Within PET-MAD-S 1.6 (machine-learned potential), B1 ZrN (+2.4% (001) biaxial strain) (remark: without LO-TO splitting) is found to have a highest zone-center phonon frequency of 491 cm⁻¹.
Cu$_2$InGaO$_4$ [P-3m1] was studied in PBE+D3 (remark: without LO-TO splitting), where its highest zone-center phonon frequency equals 703 cm⁻¹.
Within MACE-MPA-0 (machine-learned potential), NaCrSe$_2$ [R-3m] (remark: without LO-TO splitting) is found to have a highest zone-center phonon frequency of 243 cm⁻¹.
Within PET-OMat-S (machine-learned potential), IrSn$_2$ [Fm-3m] (at 2 gigapascals) (remark: without LO-TO splitting) is found to have a highest zone-center phonon frequency of 145 cm⁻¹.
Within MACE-MPA-0 (machine-learned potential), Cd$_6$As$_3$Bi [R-3m] (remark: without LO-TO splitting) is found to have a highest zone-center phonon frequency of 176 cm⁻¹.
Within SevenNet-l3i5 (machine-learned potential), ZnGeN$_2$ [P3m1] (remark: without LO-TO splitting) is found to have a highest zone-center phonon frequency of 726 cm⁻¹. In the lab, ZnGeN2 (Pna21) shows a highest zone-centre phonon of 785.9 cm⁻¹ (single crystal, polarized micro-Raman).
CdHgSe$_2$ [P3m1] was studied in PBEsol (remark: without LO-TO splitting), where its highest zone-center phonon frequency equals 180 cm⁻¹.
Within SevenNet-l3i5 (machine-learned potential), hcp Co [P63/mmc] (-4.5% biaxial strain in the (0001) plane, other dimensions held) (remark: without LO-TO splitting) is found to have a highest zone-center phonon frequency of 329 cm⁻¹.